Compound	Symmetry	Case	Theory	Remark	Result	observed
Mo6C5	C2/m	-	PBEsol	without LO-TO splitting	highest Γ-point phonon frequency 768 cm⁻¹	-
BiNS2F6	Cmmm	+1.5% shear strain between [100] and [010]	r²SCAN+D3(BJ)	-	calculated band-gap energy 2.1 eV	-
InAlFe3Si3	P-1	+2% biaxial strain in the (001) plane, other dimensions held	vdW-DF-C09	doubtful: the gap is so narrow that the bands may be crossed or inverted	calculated lowest direct bandgap 0.138 eV	-
WHfSnS6	P3m1	-	HSE06	doubtful: it includes the strain energy of another functional's geometry	ΔE_f -0.8 eV/atom	-
Pb2InLiO6	P-31m	on the lattice of LiGaPb2O6	r2SCAN	-	average nearest-neighbor distance 2.080 Å; average nearest-neighbor distance at the 6-coordinate In site 2.124 Å	-
Na3BrI2	Cm	P1 order	LDA	-	effective mass of electrons 0.36 m0	-
V2Zr	P6/mmm	-	PBEsol	-	electronic DOS in a window of about ±0.2 eV centered on the Fermi energy 1.656 states/eV per atom	-
Mn3CrMo4	P4/mmm	-	r2SCAN	doubtful	magnetic moment per atom 0.6 μ_B/atom	-
Ag2SrS2	I41/amd	+1.5% uniaxial strain along [100], other dimensions held	PBEsol	-	effective mass of electrons 0.24 m0	-
In2Au	Pnma	-0.8% biaxial strain in the (100) plane	r2SCAN	-	electronic DOS in a window of about ±0.4 eV centered on the Fermi energy 0.365 states/eV per atom; energy relative to the unstrained structure 0.960 meV/atom; mean in-plane stress σ_∥ (positive = tensile) -0.659 GPa	-
V3As2	P4/m	-	LDA	-	magnetic moment per atom 0.1 μ_B/atom	-
C6H12N2O8	P-1	at 4 GPa	HSE06+D3	-	a 5.687 Å; b-axis lattice constant 5.950 Å; unit-cell edge length c 7.008 Å; mass density 1.908 g cm⁻³; average nearest-neighbor distance 1.120 Å; minimum first-shell coordination distance d_min of O 1.000 Å	C6H12N2O8 (P-1): a = 6.149, b = 6.198, c = 7.364 Å (single crystal, 120 K, single-crystal X-ray diffraction, on the paper's own axes)
Ni7Fe	P-6m2	-	EAM (force field)	-	modulus of rigidity (Hill average) 67.39 GPa; E_Hill 176.0 GPa; stiffness matrix element C11 281.2 GPa; stiffness matrix element C12 138.4 GPa; stiffness matrix element C13 71.78 GPa; stiffness matrix element C33 248.2 GPa	-
GaHfZrC	P3m1	-	r2SCAN	-	cell volume per atom 17 Å³ per atom	-
VZr4B3N2	R-3m	-	PBEsol+DMFT	-	largest persistent d-electron local moment in the paramagnet 0.081 μB; maximum equal-time d-shell moment 1.657 μB; quasiparticle mass renormalization 1.046	-
NiAg2CuO4	P2/m	-1% biaxial strain in the (001) plane	PBEsol	-	electronic DOS in a window of about ±0.2 eV centered on the Fermi energy 0.554 states/eV per atom; degree of spin polarisation around E_F -19.64 %; highest spin moment of any atom 0.517 μB	-